Calculated properties

MgBa2As2 [Ibam]
functional: r2SCAN+rVV10
bulk modulus B_0: 42 GPa

Y6SiAs2Te3 [C2/m]
functional: r2SCAN+rVV10
bulk modulus B_0: 73 GPa

RhNb [Pmma]
functional: r²SCAN
bulk modulus B_0: 235 GPa

ordered Ta1.5Nb0.5GeC [P3m1]
functional: r²SCAN
bulk modulus B_0: 220 GPa

SnLa4Te2Se [P2/m]
functional: r2SCAN+rVV10
bulk modulus B_0: 59 GPa

TiZrSc3 [Amm2]
functional: r²SCAN
bulk modulus B_0: 67 GPa

NH20AlB4 [Fddd]
functional: r2SCAN+rVV10
bulk modulus B_0: 12 GPa

GaAu2SrGe [P4/nmm]
functional: r²SCAN
bulk modulus B_0: 81 GPa

PdTe2 [P-3m1]
functional: r2SCAN+rVV10
bulk modulus B_0: 63 GPa
measured: bulk modulus 62.9 GPa (trigonal layered CdI2-type, powder, 300 K, high-pressure XRD)

YAlTe2 [Pm]
functional: r2SCAN+rVV10
bulk modulus B_0: 56 GPa

In3Pd5 [Cmmm]
functional: r²SCAN
bulk modulus B_0: 142 GPa

C16H20S2Si2 [P21/c]
functional: r2SCAN+rVV10
bulk modulus B_0: 10 GPa

CoMg2LaSr [P4/mmm]
functional: r²SCAN
bulk modulus B_0: 34 GPa

Ga2PdTm [Cmcm]
functional: r²SCAN
bulk modulus B_0: 112 GPa

CaGeN2 [Pna21]
functional: r²SCAN
bulk modulus B_0: 107 GPa

C20H18I4N4O2 [P-1]
functional: r2SCAN+rVV10
bulk modulus B_0: 18 GPa